Simulation summary

compound  symmetry  case  method  remark  highest zone-center phonon frequency [cm-1]  experimental value
Cu5Co  P4/mmm  ε_[001] = +2.25%, uniaxial  r2SCAN  without LO-TO splitting  253  -
SnSc2ZnN4  I-4  -  PET-MAD-S 1.6 (machine-learned potential)  without LO-TO splitting  627  -
Au3Pt2  R-3m  +2% isotropic strain within the (0001) plane  MACE-MPA-0 (machine-learned potential)  without LO-TO splitting  143  -
MgScTiCSn  Pmmm  ε_[010] = +0.75%, uniaxial  r2SCAN  without LO-TO splitting  583  -
ordered Ge0.25Si0.75  P-4m2  -  PBEsol  without LO-TO splitting  487  Ge0.25Si0.75 (diamond-type random alloy, Fd-3m): highest zone-centre phonon 502 cm⁻¹ (film, 300 K, Raman scattering)
Ba2BiTaO6  C2/m  -  PBEsol  without LO-TO splitting  759  -
monoclinic Cu2SiS3  Cc  +3.6% shear strain between [010] and [100]  HSE06  without LO-TO splitting  574  -
VAlO4  F-43m  -  B1WC  without LO-TO splitting  1076  -
zinc-blende GaAs  F-43m  sheared by +2.25% between the [001] and [110] axes  PET-OMAD-S (machine-learned potential)  without LO-TO splitting  259  unstrained GaAs (F-43m): highest zone-centre phonon 267.5 cm⁻¹ (zone-centre TO phonon)
HgMgLi2F6  R3  -  PET-MAD-S 1.6 (machine-learned potential)  without LO-TO splitting  450  -
TaCu3S2Te2  Cmm2  ε_[010] = +1.5%, uniaxial  PBEsol  without LO-TO splitting  403  -
Ru2Al3  P-3m1  constrained to the Al3Ni2 lattice  PBEsol  without LO-TO splitting  458  -
MoPt  Pmma  -0.5% uniaxial strain along [001]  MEAM (force field)  without LO-TO splitting  340  -
Ga2MgS3Se  P1  -  SevenNet-l3i5 (machine-learned potential)  without LO-TO splitting  341  -
NiCu2W  I4/mmm  -  HISS  without LO-TO splitting  276  -
Cd2HfZn3  P4/mmm  -  PET-OMAD-S (machine-learned potential)  without LO-TO splitting  169  -
ordered Bi2S2.5Te0.5  C2/m  -  PBEsol  without LO-TO splitting  273  -
Al2Cu2SeSTe2  C2  -  MACE-MPA-0+D3(BJ) (machine-learned potential)  without LO-TO splitting  370  -
CoV3Hf2  R-3m  ε_[11-20] = -1%, uniaxial  PBEsol  without LO-TO splitting  332  -
ordered Cd0.5Hg0.5S  R3m  4.5 GPa  Stillinger-Weber (force field)  without LO-TO splitting  396  -
VTiZrS6  P3m1  constrained to the ZrTiSnS6 lattice  r²SCAN+D3(BJ)  without LO-TO splitting  362  -
Pb4S2SeTe  I-4m2  -  LDA  without LO-TO splitting  191  -
V6B3C  Amm2  -  HSE06  without LO-TO splitting  787  -
Be2Nb  P6/mmm  -  HISS  without LO-TO splitting  728  -
InAuNiPd  Pmmm  -3% isotropic strain within the (001) plane  r2SCAN  without LO-TO splitting  218  -
CrVO2  R-3m  -  SevenNet-l3i5 (machine-learned potential)  not the ground state; doubtful: it relaxed to a cell whose proportions differ from the given one's by over 8%; without LO-TO splitting  607  -
ordered Mg0.5Hg0.5S  R3m  2 GPa  r2SCAN  without LO-TO splitting  351  -
Ir3Sc4  R-3m  -  SevenNet-l3i5 (machine-learned potential)  without LO-TO splitting  227  -
AgCuCdSiTe4  I-4  -  PET-OMat-S (machine-learned potential)  without LO-TO splitting  331  -
InRu2Y3  P4/mmm  -1% isotropic strain within the (110) plane  HSE06  without LO-TO splitting  224  -
NiScC2  Amm2  -  r2SCAN  without LO-TO splitting  1394  -
PbOsBe  I4mm  -  PBEsol  without LO-TO splitting  465  -